Simulation summary

Mg2Co5GeB2 (P4/mbm) by r2SCAN => partial DOS of Co 3d states at E_F per eV and Co atom 0.38, partial DOS of Ge 4s states at E_F per eV and Ge atom 0.004, partial DOS of Ge 4p states at E_F per eV and Ge atom 0.093, partial DOS of B 2p states at E_F per eV and B atom 0.082
YIrC (P42/mmc) by r2SCAN => ε_2 at 3 eV excluding the intraband (Drude) term 8.7, ε_2 at 5 eV excluding the intraband (Drude) term 6.0
VTeS (C2/m) by r²SCAN+rVV10 => EFG V_zz (S) -3.04 ×10²¹ V/m², electric field gradient asymmetry η at the sulfur nucleus 0.23, magnitude of C_Q(S) 5.09 MHz, highest-frequency S NQR line 2.57 MHz
HfNbB4 (P6/mmm) by r2SCAN => modulus of rigidity (G) 234 GPa, elastic modulus 548 GPa, Poisson's ratio σ 0.17, density ρ 9.13 g/cm^3, bulk modulus 275 GPa, universal anisotropy index A^U 0.16 [experiment: Nb0.5Hf0.5B2 (alloy, P6/mmm): Young's modulus = 586 GPa (97.4% dense, micro-indentation at 3 N)]
In16Sn12Bi (Cm) by r2SCAN => partial DOS of In 5s states at E_F per eV and In atom 0.11, partial DOS of In 5p states at E_F per eV and In atom 0.28, partial DOS of Sn 5s states at E_F per eV and Sn atom 0.069, partial DOS of Sn 5p states at E_F per eV and Sn atom 0.38, partial DOS of Bi 6s states at E_F per eV and Bi atom 0.045, partial DOS of Bi 6p states at E_F per eV and Bi atom 0.35
CoAuSe4 (P2/m) by r2SCAN => modulus of rigidity (G) 37.6 GPa, elastic modulus 90.9 GPa, Poisson's ratio σ 0.21, density ρ 7.56 g/cm^3, bulk modulus 48.4 GPa, universal anisotropy index A^U 1.0
Rb2PuCl5 (Pnma) by r²SCAN+rVV10 => electron effective mass 8.40 m0
CaLaSi3 (Cmcm) by r2SCAN => cell volume per atom 22 Å3/atom
FeSi (C2/m) by r2SCAN => shortest Fe–Si distance 2.36 Å
Ca2Cu3Si2 (C2/m) by r2SCAN => partial DOS of Ca 3d states at E_F per eV and Ca atom 0.53, partial DOS of Cu 3d states at E_F per eV and Cu atom 0.097, partial DOS of Si 3p states at E_F per eV and Si atom 0.36
C2H3ClCu2N4S (C2/c) by r²SCAN+rVV10 => effective mass of electrons along the crystallographic b axis 10 m0, electron effective mass at 5° from [101] 14 m0, electron effective mass at 19° from [10−1] 25 m0
Cr2MnSi6 (C222) by r2SCAN => magnetic moment 0.0 μB per atom
Bi2NiMnO6 (C2/c) by r²SCAN+U => electron density-of-states effective mass 0.66 m0, effective density of states in the conduction band at 300 K 1.4e+19 cm⁻³, energy offset of the next same-spin conduction band 0.55 eV, E_CBM(opposite spin) − E_CBM 1.20 eV, hole effective mass 2.2 m0, valence-band density-of-states effective mass 2.6 m0
Zn2GaO2N (Cmc21) by r2SCAN => n(O 2p) per atom summed over filled states 5.2, centre of gravity of the occupied O 2p states with respect to the top of the valence band -3.46 eV, n(N 2p) per atom summed over filled states 4.6, centre of gravity of the occupied N 2p states with respect to the top of the valence band -2.09 eV
Sr2LaGaO (P4/mmm) by r²SCAN+rVV10 => ε_2 at 3 eV excluding the intraband (Drude) term 7.3, ε_2 at 5 eV excluding the intraband (Drude) term 4.7
C18H13BrN2O2 (Pc) by r²SCAN+rVV10 => b-axis hole effective mass 1.8 m0, hole eff. mass (a direction) 4.9 m0
PdCrIrO6 (P-31c) by r2SCAN => magnetic moment at the Pd site 0.11 μB, magnetic moment at the Cr site 1.88 μB, magnetic moment at the Ir site -0.49 μB, magnetic moment at the O site -0.11 μB
FeAuAl2 (P4/mmm) by r2SCAN => reflectance trough wavelength 510 nm, reflectivity at the bottom of the spectral dip 48 %
NbNiIr (P63/mmc) by r2SCAN => mean imaginary dielectric constant ε₂ due to interband transitions at wavelengths of 800 to 2500 nm 43
Tl3TiF6 (Immm) by r²SCAN+U => Curie–Weiss θ -0.56 K
CsCdAsO4 (P21/m) by r2SCAN => shortest As–O distance 1.68 Å, shortest Cd–O distance 2.29 Å, shortest Cs–O distance 2.89 Å
Rb3Ac2PuS6 (C2/m) by r²SCAN+rVV10 => n(Pu 5f) per atom summed over filled states 5.3, centre of gravity of the occupied Pu 5f states with respect to the top of the valence band -0.57 eV, n(S 3p) per atom summed over filled states 4.8, centre of gravity of the occupied S 3p states with respect to the top of the valence band -2.40 eV
Ba4BiO6 (R-3c) by r2SCAN => bulk modulus B 77 GPa
V12Al3C8 (P63/mcm) by r2SCAN => cell volume per atom 11 Å3/atom